[SCAN] wurtzite MgO (P6₃mc, hexagonal): volume = 11.7 Å³ per atom [experiment: MgO (Fm-3m): volume = 9.34 Å³/atom (diffraction)]
[MACE-MPA-0 (machine-learned potential)] hafnium titanium nitride HfTiN (Cmmm, orthorhombic): volume = 14.0 Å³ per atom